DFT results

Formula & Symmetry & System & Method & Remark & Result & observed \\
\hline
SnSiO₄ & Pc, no. 7 & neutral tin-site vacancy, 24 atoms per supercell & GGA-PBEsol & doubtful: the cell isn't fully relaxed & total spin magnetic moment of the cell 2 Bohr magnetons; highest spin magnetic moment among all atomic sites 0.450 Bohr magnetons & - \\
LiIrGa2 & Fm-3m & - & GGA-PBEsol & - & volume per atom 14 A^3/atom & volume = 13.53 Å³/atom (diffraction) \\
(101̄0)-oriented InAl₂ surface & P3̄m1, no. 164 & t_film = 13.3 Å & PBE+D3(BJ) & - & electron work function 3.9 eV & - \\
6H-SiC & P63mc & In substituting for Si (site 1 of 3), 1 in 24 & GGA-PBEsol & doubtful & substitutional energy 4.4 eV & - \\
Nb₄AlC₃ MAX phase & - & silicon substituting for aluminum, 16.7% Si doping & GGA-PBE & - & cell length a 3.150 angstrom; c-axis lattice parameter 24.10 angstrom; doped-site bond distance d_avg, averaged over the 12 nearest neighbours 2.989 angstrom; volumetric strain based on volume per atom -0.512 % & - \\
HfTiS4 & Cmmm & Zr substituting for Hf, 1 in 4 & WC & doubtful: it includes the strain energy of another functional's geometry & substitutional energy 0.0 eV & - \\
HfNi₂Si₂ & I4/mmm, no. 139 & - & GGA-PBE & - & D(E) averaged from about 0.2 eV below to about 0.2 eV above EF 0.524 states/eV per atom & - \\
SnSSe & P3m1, no. 156 & niobium substituting for tin (site 2 of 2), 25% Nb doping & MS2 & doubtful: the moment doesn't fit the electron count, so bands are partly filled on this k-mesh & total spin magnetic moment of the cell 0.716 Bohr magnetons; highest spin magnetic moment among all atomic sites 0.533 Bohr magnetons & - \\
InVO₃ & R32, no. 155 & fluorine substituting for oxygen (2-fold site), 16.7% F doping & PW91 & - & D(E) averaged from about 0.4 eV below to about 0.4 eV above EF 0.338 states/eV per atom; spin polarization P close to the Fermi level 85.09 %; total spin magnetic moment of the cell 4.858 Bohr magnetons; highest spin magnetic moment among all atomic sites 2.203 Bohr magnetons & - \\
(112̄0)-oriented HgZnBiBr surface & P3m1, no. 156 & t_film = 9.4 Å & PET-OMat-S (machine-learned potential) & - & surface energy per unit area 0.0 J/m^2 & - \\
indium monoarsenide (InAs) & I4̄m2, no. 119 & sulfur substituting for arsenic, 12.5% S doping, -1% biaxial strain in the (001) plane & GGA-PBE & - & cell length a 4.322 angstrom; c-axis lattice parameter 6.313 angstrom; doped-site bond distance d_avg, averaged over the 4 nearest neighbours 2.704 angstrom; volumetric strain based on volume per atom 0.641 % & - \\
WMo & Cmmm & (010) surface, 8.9 Å film & RPBE & - & electron work function 4.5 eV & - \\
(110)-oriented LiSi₂N₃ surface & Cmc2₁, no. 36 & t_film = 4.6 Å & GGA-PBEsol & - & surface energy per unit area 1.8 J/m^2 & - \\
(112̄0)-oriented Mg₂Cl₃Br surface & P6̄m2, no. 187 & t_film = 4.3 Å & HSE03 & - & theoretical lowest direct band-gap energy E_dir 4.658 eV & - \\
(0001)-oriented SiGe surface & P6̄m2, no. 187 & H-capped slab of thickness 19.4 Å & GGA-PBE & - & ionization potential (IP) 4.3 eV & - \\
GeSb₂Se₂Te₂ & R3m, no. 160 & freestanding sheet, 1L & optB88-vdW & doubtful & ionization potential (IP) 5.1 eV & - \\
AuCuIn8 & C222 & (010) surface, 11.9 Å film & PET-OMat-S (machine-learned potential) & - & surface energy per unit area 0.3 J/m^2 & - \\
Ag₄SO & P4̄3m, no. 215 & - & r2SCAN0+D4 & doubtful: it includes the strain energy of another functional's geometry & excess enthalpy over a mechanical mixture of Pn3̄m Ag₂O and Pn3̄m Ag₂S -17.32 meV/atom & - \\
(0001)-oriented hcp elemental lithium surface & P6₃/mmc, no. 194 & t_film = 10.2 Å & MEAM (force field) & - & surface energy per unit area 0.4 J/m^2 & - \\
Cd2Zn3Se2Te3 & R3m & - & GGA-PBE & - & volume per atom 30 A^3/atom & - \\
L10 CuNi & P4/mmm, no. 123 & - & WC & doubtful & magnetic moment 0.1 μ_B/atom & - \\
HfGeO4 & I41/a & F substituting for O, 1 in 16 & SevenNet-l3i5 (machine-learned potential) & - & substitutional energy 0.2 eV & - \\
TaNb₃AsP₃ & Cm, no. 8 & - & PET-MAD-S 1.6 (machine-learned potential) & - & formation energy per atom -1.0 eV per atom & - \\
Au₄Zn₃Cd & R3̄m, no. 166 & - & PET-MAD-S 1.6 (machine-learned potential) & - & volume per atom 17 A^3/atom & - \\
InSbSe₃ & R3m, no. 160 & freestanding sheet, 2-layer & HSE06 hybrid DFT & doubtful & conduction band minimum below the vacuum level 4.3 eV & - \\
(112̄0)-oriented Ge₂SiC surface & P3m1, no. 156 & t_film = 8.8 Å & WC & - & D(E) averaged from about 0.2 eV below to about 0.2 eV above EF 0.092 states/eV per atom & - \\
MoSiAs & P4/nmm, no. 129 & aluminum substituting for silicon, 1 of 8 replaced & r2SCAN meta-GGA & - & cell length a 3.471 angstrom; c-axis lattice parameter 7.697 angstrom; doped-site bond distance d_avg, averaged over the 8 nearest neighbours 2.566 angstrom; volumetric strain based on volume per atom 0.414 % & - \\
3R-copper aluminum dioxide & - & silicon substituting for aluminum, 1 of 7 replaced & GGA-PBEsol & - & substitutional energy 2.7 eV & - \\
(110)-oriented HfTiGe₂Si₂ surface & F222, no. 22 & t_film = 4.4 Å & GGA-PBE & - & D(E) averaged from about 0.2 eV below to about 0.2 eV above EF 0.589 states/eV per atom & - \\
Pd₅CdAs & P4/mmm, no. 123 & neutral palladium-site vacancy (12-fold site), 28 atoms per supercell & GGA-PBEsol & - & D(E) averaged from about 0.4 eV below to about 0.4 eV above EF 0.366 states/eV per atom & - \\
NbMoN2 & Pmm2 & - & RPBE & - & D(E) averaged from about 0.4 eV below to about 0.4 eV above EF 0.399 states/eV per atom & - \\
(001)-oriented monoclinic aluminum orthoniobate surface & - & t_film = 18.5 Å & GGA-PBE & - & ionization potential (IP) 6.8 eV & - \\